Simulation summary

GeIrS4 (space group C2/m) | r²SCAN+rVV10 | real dielectric function ε1(633 nm) 8.2 | imaginary dielectric function ε2(633 nm) 1.5
NH4NiGa2(PO4)3·2H2O (space group C2/c) | r²SCAN+U | me* (3° from [101̄]) 35 m_0
CaRuSb (space group P4/nmm), 121Sb Mössbauer spectrum | r2SCAN | Sb Mössbauer isomer shift with respect to InSb 2.24 mm/s | antimony nuclear quadrupole coupling e²Qq 2.04 mm/s | principal component of the electric field gradient at the antimony site -4.66 ×10²¹ V/m² | ηQ(Sb) 0.00
LaTaGe3 (space group P63/mmc) | r2SCAN | cell volume per atom 20.7 Å^3/atom
C24H28Cl4N4O4Pt (space group P-1) | r²SCAN+rVV10 | E_coh (SOC) 4.67 eV/atom
Ti3CO (space group C2/c) | r2SCAN | second-order elastic constant C46 10.1 GPa
KOH·H₂O (space group P2₁/c) | r²SCAN shifted to the HSE06 gap | direct absorption onset at α = 1 μm⁻¹ 6.75 eV | calculated onset energy in excess of the band gap Eg 0.45 eV | direct absorption onset at α = 10 μm⁻¹ 7.65 eV | direct absorption coefficient at 589 nm 0.00 per μm | ideal PCE at 0.5 μm absorber thickness (direct transitions only) 0.0 %
Li₃ScPu₂Te₆ (space group C2/m) | r²SCAN+rVV10 | me* (3° from [100]) 7.8 m_0
Ba₅Sn₄ (space group C2/m) | r2SCAN | cell volume per atom 41.2 Å^3/atom
Ba₇Sn₃N₂ (space group Cmmm) | r2SCAN | principal component of the electric field gradient at the nitrogen site 0.86 ×10²¹ V/m² | ηQ(N) 0.01 | unsigned quadrupole coupling constant (QCC) of N 0.426 MHz | highest zero-field quadrupole resonance frequency of the N nuclei 0.321 MHz
BaAl₂SiS₆ (space group P1) | r2SCAN | bulk modulus 37 GPa
Pd₅In (space group P6̄2m) | r2SCAN (remark: metallic, and in good metals electrons carry most of the heat) | Wiedemann–Franz electronic thermal conductivity at 300 K 81 W/m-K | K/G 3.59 | longitudinal sound velocity 4.49 km s⁻¹ | transverse elastic wave velocity vt 2.02 km s⁻¹ | average sound velocity 2.28 km s⁻¹ | Debye temperature TD 272 K | glass limit of κ_lat 0.76 W/m-K
PrPdCd (space group P6̄2m) | r2SCAN | optical reflectivity R at 450 nm 44 % | optical reflectivity R at 550 nm 54 % | optical reflectivity R at 633 nm 55 % | optical reflectivity R at 650 nm 55 %
Ni₂HTeO₆ (space group P1) | r²SCAN+U | TN 90 K | TMF 141 K | θCW 27 K | magnon bandwidth 92 meV | highest magnon speed 11 km s⁻¹ | minimum spin-wave velocity 5.9 km s⁻¹
Zr₂InC MAX phase | r2SCAN | bulk modulus 127 GPa; vs observed: bulk modulus 127 GPa (211 MAX phase, hexagonal, powder, high-pressure XRD in DAC)
LaMoFe₁₁ (space group Imm2) | r2SCAN | cell volume per atom 13.9 Å^3/atom